r2SCAN gives CdCaSi (space group P6$_{3}$/mmc, no. 194) an atomic volume of 23.4 Å^3/atom. r²SCAN+rVV10 predicts that Cs2HgI4 (space group P21/m) has an atomic volume of 47.2 Å^3/atom. Experimentally, Cs2HgI4 (P21) has a volume of 50.80 Å³/atom (diffraction). r2SCAN predicts that Hg$_{4}$Nb$_{2}$Ta$_{8}$C$_{5}$ (space group R$\bar{3}$m, no. 166) has an atomic volume of 15.9 Å^3/atom. r2SCAN gives ZnPdBa (space group P4/nmm, no. 129) an atomic volume of 26.4 Å^3/atom. r2SCAN predicts that IrLaSi$_{2}$ (space group Cmcm, no. 63) has an atomic volume of 19.4 Å^3/atom. r2SCAN predicts that Ga$_{5}$In$_{3}$Hg$_{4}$S$_{16}$ (space group I$\bar{4}$, no. 82) has an atomic volume of 24.3 Å^3/atom. r²SCAN+rVV10 predicts that NaTaTe2 (space group Cm) has an atomic volume of 25.8 Å^3/atom. LDA predicts that CdCs$_{2}$Cl$_{4}$ (space group I4/mmm, no. 139) has an atomic volume of 30.8 Å^3/atom. Experiment gives CdCs2Cl4 (I4/mmm) a volume of 33.36 Å³/atom (diffraction). PBEsol gives CdBaGeS$_{4}$ (space group Ama2, no. 40) an atomic volume of 26.0 Å^3/atom. r2SCAN predicts that NbCsB$_{2}$O$_{6}$ (space group Pmn2$_{1}$, no. 31) has an atomic volume of 14.8 Å^3/atom. As measured, it has a volume of 14.58 Å³/atom (diffraction). r²SCAN+rVV10 predicts that KYTe2 (space group R-3m) has an atomic volume of 35.0 Å^3/atom. HSE06+D3 gives Ga$_{2}$S$_{3}$ (space group I$\bar{4}$m2, no. 119) an atomic volume of 21.6 Å^3/atom. In the lab, Ga2S3 (Cc) shows a volume of 21.34 Å³/atom (294 K, diffraction).